Simulation summary

monoclinic BaPdSn$_2$ in #15 | DFT-r2SCAN | electronic density of states near the Fermi level (within about 0.2 eV): 0.545 states/eV per atom | relative energy vs. the Cmcm polymorph: 78.08 meV/atom
tetragonal TaRu in #123 | LAK | electronic density of states near the Fermi level (within about 0.2 eV): 0.898 states/eV per atom | Fermi-surface average of v$_F$: 4.975 10⁵ m/s
tetragonal Al$_3$Cu$_4$ in #139, uniaxial [001] strain of -0.5% | DFT-r2SCAN | electronic density of states near the Fermi level (within about 0.2 eV): 0.183 states/eV per atom | E(ε) − E(0): 0.142 meV/atom | uniaxial stress σ (positive in tension): -0.630 GPa
Hf2Se in P63/mmc | AM05 | electronic density of states near the Fermi level (within about 0.2 eV): 0.402 states/eV per atom
rhombohedral BaCoZnAl in #160 | DFT-r2SCAN | electronic density of states near the Fermi level (within about 0.2 eV): 0.731 states/eV per atom | Fermi-surface average of v$_F$: 3.387 10⁵ m/s
Sc2AgZn in Pmma, +1% biaxial strain in the (001) plane | DFT-PBEsol | electronic density of states near the Fermi level (within about 0.2 eV): 0.881 states/eV per atom | E(ε) − E(0): 1.730 meV/atom | average in-plane stress (tensile positive): 1.461 GPa
orthorhombic Lu$_5$BiSe$_4$ in #71 | DFT-r2SCAN | electronic density of states near the Fermi level (within about 0.2 eV): 0.416 states/eV per atom
Ir3NiCu2 in P4mm, on the lattice of Co3NiCu2 | revTPSS | electronic density of states near the Fermi level (within about 0.2 eV): 0.735 states/eV per atom
cubic MnCo$_2$Pb in #225, with the lattice vectors of MnCo$_2$Sn | DFT-PBEsol | electronic density of states near the Fermi level (within about 0.2 eV): 0.335 states/eV per atom | Fermi-surface average of v$_F$: 5.514 10⁵ m/s | spin polarisation in the vicinity of the Fermi level: 73.10 % | largest local magnetic moment (spin contribution): 3.052 Bohr magnetons
cubic CrIr$_3$ in #221, uniaxial [111] strain of +1.5% | DFT (LDA) | electronic density of states near the Fermi level (within about 0.2 eV): 0.743 states/eV per atom | Fermi-surface average of v$_F$: 5.559 10⁵ m/s | spin polarisation in the vicinity of the Fermi level: 35.04 % | largest local magnetic moment (spin contribution): 1.356 Bohr magnetons | E(ε) − E(0): 6.403 meV/atom | uniaxial stress σ (positive in tension): 10.21 GPa
cubic AuCu in #221, +2.4% isotropic strain within the (001) plane | r²SCAN+D3(BJ) | electronic density of states near the Fermi level (within about 0.2 eV): 0.293 states/eV per atom | Fermi-surface average of v$_F$: 10.93 10⁵ m/s
tetragonal Hf$_5$Te$_4$ in #87 | DFT (LDA) | electronic density of states near the Fermi level (within about 0.2 eV): 0.559 states/eV per atom
hexagonal UGa$_2$ in #191 | PBEsol+SOC (remark: doubtful: the cell's symmetry or starting geometry may have kept it from a lower structure) | electronic density of states near the Fermi level (within about 0.2 eV): 1.615 states/eV per atom | largest local magnetic moment (spin contribution): 1.710 Bohr magnetons | magnitude of the largest atomic orbital magnetic moment: 1.031 Bohr magnetons; vs experiment: ordered moment = 3 μB (for U, give or take 0.2, by neutron diffraction, on a powder)
rhombohedral HfInSe$_2$ in #166 | SCAN | electronic density of states near the Fermi level (within about 0.2 eV): 0.420 states/eV per atom | Fermi-surface average of v$_F$: 6.133 10⁵ m/s
tetragonal TiHg in #129 | AM05 | electronic density of states near the Fermi level (within about 0.2 eV): 1.126 states/eV per atom | Fermi-surface average of v$_F$: 2.765 10⁵ m/s | spin polarisation in the vicinity of the Fermi level: 14.31 % | largest local magnetic moment (spin contribution): 0.235 Bohr magnetons
rhombohedral Pb$_2$MgSn$_2$Se$_5$ in #166, with the lattice vectors of Pb$_2$MgSn$_2$S$_5$ | TPSS | electronic density of states near the Fermi level (within about 0.2 eV): 0.049 states/eV per atom
monoclinic PbWS$_2$Se$_2$ in #12 | rVV10 | electronic density of states near the Fermi level (within about 0.2 eV): 0.477 states/eV per atom
RbKAuBr4 in Pmmm | DFT (LDA) | electronic density of states near the Fermi level (within about 0.2 eV): 0.392 states/eV per atom
tetragonal Rb$_3$RhO$_4$ in #139, uniaxial [100] strain of -1% | DFT-PBEsol | electronic density of states near the Fermi level (within about 0.2 eV): 0.542 states/eV per atom | spin polarisation in the vicinity of the Fermi level: 98.91 % | largest local magnetic moment (spin contribution): 0.902 Bohr magnetons | E(ε) − E(0): 0.447 meV/atom | uniaxial stress σ (positive in tension): -0.688 GPa
hexagonal Zr$_2$PtPdGa$_2$ in #187 | OFR2 | electronic density of states near the Fermi level (within about 0.2 eV): 0.525 states/eV per atom
NaAc2OsSe6 in Fm-3m | DFT (LDA) | electronic density of states near the Fermi level (within about 0.2 eV): 0.982 states/eV per atom
cubic Rb$_3$CrTe$_4$ in #217, -1.5% isotropic strain within the (001) plane | WC | electronic density of states near the Fermi level (within about 0.2 eV): 0.563 states/eV per atom | spin polarisation in the vicinity of the Fermi level: 98.36 % | largest local magnetic moment (spin contribution): 1.886 Bohr magnetons
D03 Ni$_3$Sn, at a pressure of 16 GPa | LAK | electronic density of states near the Fermi level (within about 0.2 eV): 0.614 states/eV per atom | Fermi-surface average of v$_F$: 5.207 10⁵ m/s
tetragonal Nb$_5$MnRh$_4$ in #123 | DFT (LDA) | electronic density of states near the Fermi level (within about 0.2 eV): 0.854 states/eV per atom
orthorhombic BaAu in #62, uniaxial [010] strain of +0.75% | DFT (LDA) | electronic density of states near the Fermi level (within about 0.2 eV): 0.616 states/eV per atom | E(ε) − E(0): 0.165 meV/atom | uniaxial stress σ (positive in tension): 0.285 GPa
monoclinic Y$_8$ON in #5, +3% isotropic strain within the (010) plane | AM05 | electronic density of states near the Fermi level (within about 0.2 eV): 1.428 states/eV per atom
Ca2VO4 in I4/mmm | DFT-r2SCAN | electronic density of states near the Fermi level (within about 0.2 eV): 0.261 states/eV per atom | spin polarisation in the vicinity of the Fermi level: 91.88 % | largest local magnetic moment (spin contribution): 0.962 Bohr magnetons
tetragonal ScIrPdB$_2$ in #119 | DFT-r2SCAN | electronic density of states near the Fermi level (within about 0.2 eV): 0.295 states/eV per atom | G$_H$: 128.7 GPa | E$_{VRH}$: 325.1 GPa | C$_{11}$: 368.1 GPa | C$_{12}$: 201.9 GPa | C$_{13}$: 137.5 GPa
NbWCN in P3m1, at 3 GPa | DFT-r2SCAN | electronic density of states near the Fermi level (within about 0.2 eV): 0.431 states/eV per atom
orthorhombic IrMoO$_5$ in #38 | DFT-r2SCAN | electronic density of states near the Fermi level (within about 0.2 eV): 0.245 states/eV per atom
CePt2Al3 in P6/mmm, on the lattice of CeNi2Al3 | DFT-r2SCAN | electronic density of states near the Fermi level (within about 0.2 eV): 0.697 states/eV per atom
trigonal Al$_3$SbAs$_2$ in #164 | DFT-r2SCAN | electronic density of states near the Fermi level (within about 0.2 eV): 0.298 states/eV per atom | G$_H$: 43.52 GPa | E$_{VRH}$: 110.4 GPa | C$_{11}$: 138.8 GPa | C$_{12}$: 55.76 GPa | C$_{13}$: 45.88 GPa